Simulation summary

[r2SCAN meta-GGA] tetragonal Ga3SbS4 (space group No. 139): volume = 19.7 Å³/atom
[DFT (PBEsol)] tetragonal Ba3RhNbO7 (space group No. 107), +2.4% biaxial strain in the (100) plane, other dimensions held (remark: doubtful): density of states within about 0.4 eV of the Fermi level = 0.236 states/eV per atom
[SevenNet-0 (machine-learned potential)] monoclinic TiIr3Si3Ge (space group No. 6) (remark: doubtful: it relaxed to a cell whose proportions differ from the given one's by over 8%): energy of formation = -0.67 eV/atom
[DFT (PBE)] tetragonal Rb2ScAgCl6 (space group No. 123): theoretical smallest direct gap = 2.130 eV
[SCAN] 2H-silicon carbide, started as wurtzite (remark: doubtful: it includes the strain energy of another functional's geometry): energy of formation = -0.34 eV/atom; vs experiment: SiC (phase not stated): formation enthalpy = -15 kcal/mol (298 K)
[DFT (PBE)] Ni7Ag2Cu19 (space group P4/mmm): lattice constant a = 3.672 Å, lattice constant c = 25.00 Å
[PBE+D3(BJ)] hexagonal AuGaSe2 (space group No. 187): energy of formation = 0.05 eV/atom
[DFT (PBEsol)] cubic Lu2ZnS4 (space group No. 227): lowest optical phonon at the zone centre (negative if imaginary) = 47.99 cm⁻¹
[DFT (PBE)] cubic BaCaYTaO6 (space group No. 216): mean electron mass = 0.60 m_e
[RPBE] cubic perovskite YAlO3 (space group Pm-3m) (remark: doubtful: it includes the strain energy of another functional's geometry): energy of formation = -2.97 eV/atom; vs experiment: YAlO3 (perovskite, Pnma): formation enthalpy = -1813.4 kJ/mol (298 K)
[GW (G₀W₀@PBE)] tetragonal HfSnO4 (space group No. 115), at 5 GPa: theoretical smallest direct gap = 3.535 eV
[DFT-LDA] SnSSe, sheet: hole mass (harmonic mean over directions) = 0.349 m_e
[DFT (PBE)] hexagonal molybdenum phosphide: volume = 14.5 Å³/atom; vs experiment: volume = 14.35 Å³/atom (diffraction)
[DFT (PBEsol)] hexagonal palladium silicide, -1.2% uniaxial strain along [1-100]: density of states within about 0.2 eV of the Fermi level = 0.207 states/eV per atom, energy relative to the unstrained cell = 0.711 meV/atom, uniaxial stress, positive in tension = -1.249 GPa
[DFT (PBE)] InGaN2 (space group P-4m2): density = 6.397 g/cm³, mean distance to the nearest neighbour = 2.039 Å, lattice constant a = 3.377 Å, lattice constant c = 4.838 Å, mean distance from the N site to its 4 nearest neighbours = 2.080 Å
[HSE06@PBE] In4Al4As7Sb (space group Pm): theoretical smallest direct gap = 0.911 eV
[MACE-MPA-0 (machine-learned potential)] trigonal lithium hexafluoromanganate(IV) (space group No. 164), +2% biaxial strain in the (0001) plane: energy relative to the unstrained cell = 2.811 meV/atom, mean in-plane stress, positive in tension = 2.004 GPa
[PBE+U] tetragonal ZnFeCoO4 (space group No. 91): energy of formation = -1.62 eV/atom
[DFT (PBEsol)] CeZr (space group R-3m): energy of formation = 0.14 eV/atom
[PET-OMAD-S (machine-learned potential)] tetragonal SnYSbS4 (space group No. 119): lowest optical phonon at the zone centre (negative if imaginary) = -99.40 cm⁻¹
[DFT (PBEsol)] monoclinic HfZr2TiO8 (space group No. 12) (remark: without LO-TO splitting): top optical phonon = 786 cm-1
[r2SCAN meta-GGA] AlGaN2 (space group P4/mmm), +1% uniaxial strain along [110] (remark: without LO-TO splitting): top optical phonon = 678 cm-1
[r2SCAN meta-GGA] orthorhombic TaV2NbSi4 (space group No. 47), at 12 GPa: density of states within about 0.2 eV of the Fermi level = 0.578 states/eV per atom
[DFT (PBEsol)] Pd2GeSi (space group P21/m), +4.5% shear strain between [001] and [100]: theoretical band gap = 0.00 eV